{"formula": "simple cubic selenium", "case": "pressurized to 4.5 GPa", "xc": "GGA-PBEsol", "mean atomic volume [A^3/atom]": 21, "measured": "Se (P21/c) at ambient pressure: volume 29.25 Å³/atom (150 K, diffraction)"}
{"formula": "orthorhombic silicon carbide (SiC)", "sg": "Pmm2", "case": "-1.2% isotropic strain within the (010) plane", "xc": "GGA-PBE", "mean atomic volume [A^3/atom]": 11, "measured": "unstrained SiC (R3m): volume 10.33 Å³/atom (diffraction)"}
{"formula": "Mo2Co", "sg": "Fm-3m", "xc": "GGA-PBEsol", "DOS near E_F (about ±0.2 eV) [states/eV per atom]": 1.252, "mean Fermi speed [10⁵ m/s]": 3.438}
{"formula": "trigonal VPtSSe₃", "sg": "P3m1", "xc": "PBE+D3(BJ)", "magnetization M [μ_B/atom]": 0.2}
{"formula": "BaSrZr2O6", "sg": "Amm2", "case": "+2% biaxial strain in the (001) plane, other dimensions held", "xc": "GGA-PBEsol", "remark": "doubtful", "harmonic average of the effective mass of holes over crystal directions [mₑ]": 1.332}
{"formula": "tetragonal PbSrZr₂O₆", "sg": "I4̄2m", "xc": "r²SCAN", "mean atomic volume [A^3/atom]": 14}
{"formula": "monoclinic ordered Sn₀.₄Si₀.₆", "sg": "C2/m", "xc": "r²SCAN", "shortest bond length from Sn to its first coordination sphere [Å]": 2.575, "distance from Sn to its farthest first-shell neighbor [Å]": 2.798}
{"formula": "orthorhombic W₂ZrN₃", "sg": "Immm", "xc": "SevenNet-0 (machine-learned potential)", "remark": "doubtful: it relaxed to a cell whose proportions differ from the given one's by over 8%", "formation energy per atom [eV/atom]": -0.6}
{"formula": "cubic NaMoC₃", "sg": "Pm3̄m", "case": "cell parameters taken from NaMoO₃", "xc": "GGA-PBEsol", "remark": "doubtful", "DOS near E_F (about ±0.2 eV) [states/eV per atom]": 0.577}
{"formula": "H2CdO2", "sg": "P-3m1", "case": "-1.5% uniaxial strain along [0001], other dimensions held", "xc": "r2SCAN+D3(BJ)-ATM", "strain energy per atom [meV atom⁻¹]": 0.423, "σ (uniaxial, tension positive) [GPa]": -0.945}
{"formula": "Zn2As2O7", "sg": "C2/m", "xc": "GGA-PBE", "harmonic average of the effective mass of holes over crystal directions [mₑ]": 1.652}
{"formula": "tetragonal BaPbRu₂O₆", "sg": "P4₂/mcm", "xc": "GGA-PBEsol", "formation energy per atom [eV/atom]": -1.4}
{"formula": "ZnO", "sg": "F-43m", "case": "-4.5% biaxial strain in the (110) plane", "xc": "PET-OMat-S (machine-learned potential)", "mean atomic volume [A^3/atom]": 12, "measured": "unstrained ZnO (P63mc): volume 11.90 Å³/atom (293 K, diffraction)"}
{"formula": "anatase-type ZrO2", "sg": "I41/amd", "case": "+0.5% uniaxial strain along [001]", "xc": "HSE06@PBE", "calculated bandgap [eV]": 5.9, "measured": "ZrO2 (phase not stated): band gap 5.8 eV (gate oxide)"}
{"formula": "BiSbS3", "case": "sheet", "xc": "GGA-PBEsol", "remark": "doubtful", "conduction band minimum below the vacuum level [eV]": 5.3}
{"formula": "HfSe2", "sg": "P21/c", "xc": "PBE+D3(BJ)", "bulk modulus B_0 [GPa]": 63}
{"formula": "rhombohedral DyScTe₂", "sg": "R3̄m", "xc": "SCAN", "remark": "doubtful: it includes the strain energy of another functional's geometry", "formation energy per atom [eV/atom]": -1.4}
{"formula": "cubic GeTe", "sg": "Fm-3m", "case": "+1.5% biaxial strain in the (001) plane", "xc": "GGA-PBEsol", "theoretical density [g/cc]": 6.271, "mean nearest-neighbour distance [Å]": 2.946, "shortest bond length from Ge to its first coordination sphere [Å]": 2.946, "distance from Ge to its farthest first-shell neighbor [Å]": 2.998, "strain perpendicular to the (001) plane [%]": -0.055, "measured": "unstrained GeTe (cubic, Fm-3m): density 6.16 g/cm³ (298 K)"}
{"formula": "monoclinic TiIrSi₂", "sg": "P2₁/m", "case": "under biaxial strain of +2% in the (001) plane, other dimensions fixed", "xc": "PET-MAD-S 1.6 (machine-learned potential)", "strain energy per atom [meV atom⁻¹]": 12.82, "average of the two in-plane principal stresses (tension taken as positive) [GPa]": 6.919}
{"formula": "rhombohedral CaB₂PtO₆", "sg": "R3̄", "xc": "SCAN", "calculated bandgap [eV]": 2.8}
{"formula": "cubic lead titanium oxide", "xc": "GW (G0W0@PBE)", "calculated bandgap [eV]": 3.0}
{"formula": "cubic K₃VO₃", "sg": "P2₁3", "xc": "PBE+U", "magnetization M [μ_B/atom]": 0.0}
{"formula": "monoclinic BiSb₃S₆", "sg": "Cm", "xc": "PBE+D3(BJ)", "theoretical density [g/cc]": 5.267, "mean nearest-neighbour distance [Å]": 2.677, "a-axis lattice constant [Å]": 18.31, "lattice constant b [Å]": 3.909, "c-axis length [Å]": 6.804, "conventional unit-cell parameter β [°]": 97.06}
{"formula": "NbWSn2S8", "sg": "Pmm2", "xc": "PBE+D3(BJ)", "formation energy per atom [eV/atom]": -0.5}
{"formula": "Al4TeSe2S", "sg": "P3m1", "xc": "PBE+D3(BJ)", "mean atomic volume [A^3/atom]": 25}
{"formula": "tetragonal SnCSi₆", "sg": "P4̄2m", "case": "uniaxially strained by +1.5% along [001]", "xc": "DFT-LDA", "mean atomic volume [A^3/atom]": 18}
{"formula": "graphite (carbon)", "sg": "P6₃/mmc", "case": "+1.12% shear, axes [11̄00] and [112̄0]", "xc": "GFN1-xTB (tight binding)", "strain energy per atom [meV atom⁻¹]": 1.390, "shear stress [GPa]": 4.653}
{"formula": "monoclinic ordered Sr₀.₅Ca₀.₅Ni₂As₂", "sg": "C2/m", "case": "uniaxially strained by +1% along [100]", "xc": "GGA-PBEsol", "distance from As to its farthest first-shell neighbor [Å]": 2.701, "average Poisson strain [%]": -0.238}
{"formula": "orthorhombic ZrNb₃Si₂Ge₂", "sg": "Pmm2", "case": "-0.8% isotropic strain within the (001) plane", "xc": "GGA-PBEsol", "distance from Nb to its farthest first-shell neighbor [Å]": 3.305, "strain perpendicular to the (001) plane [%]": 0.961}
{"formula": "Ga2PAs", "sg": "P3m1", "xc": "HSE06@PBE", "calculated bandgap [eV]": 1.6, "measured": "Ga2PAs (alloy, F-43m): band gap 2.0 eV (300 K)"}
{"formula": "hcp Fe", "sg": "P63/mmc", "case": "+1.5% biaxial strain in the (0001) plane", "xc": "MEAM (force field)", "lowest optical-branch frequency at the BZ center (negative for an imaginary mode) [cm⁻¹]": 133.8}
{"formula": "HfTa2C3", "sg": "P-3m1", "xc": "SevenNet-0 (machine-learned potential)", "remark": "without LO-TO splitting", "highest-frequency Γ mode without LO–TO splitting [cm⁻¹]": 591}